Calculated properties

| formula | space group | case | expt. | method | remark | result |
|---|---|---|---|---|---|---|
| VSn₂ | #181 | +1.2% uniaxial deformation along [0001] | - | PW91 | - | N(E) within ~0.2 eV of EF 0.699 states/eV per atom; DOS spin polarization near EF 29.72 %; highest spin magnetic moment among all atomic sites 0.612 μB |
| InGa₂N₃ | #186 | biaxial ε∥ = -1.5%, (0001) plane | - | GLLB-SC | - | calculated bandgap 1.19 eV |
| LaYIn₂O₆ | #156 | at p = 3 GPa | - | r2SCAN | - | volume 13.3 Å³/atom |
| α-quartz SiO₂ | #152 | biaxial ε∥ = +2.25%, (0001) plane | - | PBEsol | - | strain energy Es 2.154 meV/atom; mean in-plane normal stress in the tension-positive convention 1.547 GPa |
| MgZnO₂ | #115 | applied [110]–[001] shear of +1.8% | - | PET-OMat-S (machine-learned potential) | without LO-TO splitting | ω_max(Γ) 591 1/cm |
| SnSi₂ | #119 | - | - | PBE | - | volume 25.3 Å³/atom |
| NaLiY₂S₄ | #1 | ordered, space group Cm | - | PBEsol | doubtful: it relaxed to a cell whose proportions differ from the given one's by over 8% | E − E(C2/m ordering) 22.41 meV/atom |
| Mg₅ZnO₆ | #12 | biaxial ε∥ = +1.5%, (010) plane | - | SevenNet-l3i5 (machine-learned potential) | - | volume 9.9 Å³/atom |
| YHF | #216 | at p = 4 GPa | - | MACE-MPA-0 (machine-learned potential) | - | volume 12.9 Å³/atom |
| ScGa2Al2N5 | R3m | - | - | PBEsol | - | reciprocal of the direction-averaged inverse hole effective mass 0.698 mₑ |
| Co₄Hf₄Si₇ | #139 | biaxial ε∥ = -3%, (001) plane | - | PET-MAD-S 1.6 (machine-learned potential) | - | strain energy Es 33.13 meV/atom; mean in-plane normal stress in the tension-positive convention -13.79 GPa |
| TiGe₂TaO₆ | #123 | - | - | PBE | doubtful: it includes the strain energy of another functional's geometry | formation energy -2.01 eV per atom |
| Al3GaN4 | P63mc | - | - | PET-OMAD-S (machine-learned potential) | - | formation energy -1.27 eV per atom |
| layered hexagonal AlN | - | - | - | PBEsol | - | E − EZB 69.23 meV/atom |
| ZrSn₃S₈ | #166 | - | - | PBE0@PBE | - | calculated bandgap 2.18 eV |
| Ga₃P₂As | #156 | - | - | GW (G0W0 from LDA) | - | calculated bandgap 1.68 eV |
| Al2AsSb | R3m | +2.4% biaxial strain in the (10-10) plane | - | revPBE+D3(BJ) | - | volume 26.1 Å³/atom |
| Pb2AlTaO6 | P4/mmm | -1% biaxial strain in the (001) plane | - | PBE | - | frequency of the lowest Γ-point optical mode (negative values denote imaginary frequencies) 34.06 1/cm; ⟨ε∞⟩ 6.575; polarization-averaged long-wavelength refractive index 2.564 |
| NiAs-type MoN | #194 | biaxial ε∥ = -2.4%, (101̄0) plane | unstrained MoN (P63mc): volume = 10.01 Å³/atom (diffraction) | PBEsol | - | volume 9.5 Å³/atom |
| Mg2SiGeO6 | Cm | - | - | AM05 | - | formation energy -2.39 eV per atom |
| Ta₂AsP | #44 | +1% strain along [010], no Poisson relaxation | - | MACE-MPA-0 (machine-learned potential) | - | strain energy Es 1.821 meV/atom; stress along the uniaxial loading direction (positive for tension) 3.481 GPa |
| bixbyite In₂O₃ | #206 | - | band gap = 2.8 eV (cubic, direct) | r2SCAN | - | calculated direct gap Eg,dir 1.651 eV |
| PdNiBi₂ | #38 | - | - | PBE | - | volume 20.7 Å³/atom |
| VReS₄ | - | ultrathin sheet, -2% in-plane biaxial strain | - | BLYP | - | E_vac − E_VBM 5.43 eV |